Computed values

Sn2GeSi5 (Pm, #6)
functional: DFT-r2SCAN
remark: doubtful: so small a gap may close between the k-points
calculated E_g: 0.0 eV

V3B4 (Immm, #71)
functional: MS2
calculated E_g: 0.0 eV

Po3Se4S2 (P1, #1)
functional: r²SCAN+D3(BJ)
calculated E_g: 0.9 eV

Hf2TiSiO8 (I-4m2, #119)
functional: GLLB-SC
calculated E_g: 6.3 eV

Hf3ZrCN3 (Pmmm, #47)
functional: MS0
calculated E_g: 0.0 eV

Mg4Sb2O (I4/mmm, #139), lattice fixed to that of Mg4Bi2O
functional: r²SCANh
calculated E_g: 0.9 eV

Sc2TiN3 (P-3m1), on the lattice of Sc2HfN3
functional: DFT-HSE06
calculated E_g: 0.0 eV

ScGaN2 (R-3m, #166), uniaxial strain ε = +1% along [0001]
functional: WC
calculated E_g: 1.4 eV

Mg3HfTi2N6 (C2/m, #12)
functional: DFT-HSE06
calculated E_g: 1.5 eV

Pd4InGa3Sn4 (P-43m, #215)
functional: DFT-HSE06
calculated E_g: 0.0 eV

orthorhombic tungsten phosphide, (010)-plane biaxial strain: -2%
functional: DFT-PBEsol
calculated E_g: 0.0 eV
experiment: unstrained WP (B31, Pnma): band gap 0 eV (a metal, no gap)

CdZn5S4Se2 (P3m1, #156)
functional: MS0
remark: doubtful: the cell isn't fully relaxed
calculated E_g: 1.9 eV

Ga4In2N2Sb3As (P1, #1)
functional: DFT-HSE06
calculated E_g: 0.0 eV

magnesium silicide (Mg2Si) (Fm-3m, #225), uniaxial strain ε = +1.2% along [001]
functional: r²SCANh
calculated E_g: 0.7 eV
experiment: unstrained Mg2Si (Fm-3m): band gap 0.77 eV (extrapolated to 0 K)

BiP3S6 (P21/m)
functional: M06-HF
calculated E_g: 4.9 eV

CaZn2Si (R-3m, #166)
functional: HSE12s
calculated E_g: 0.0 eV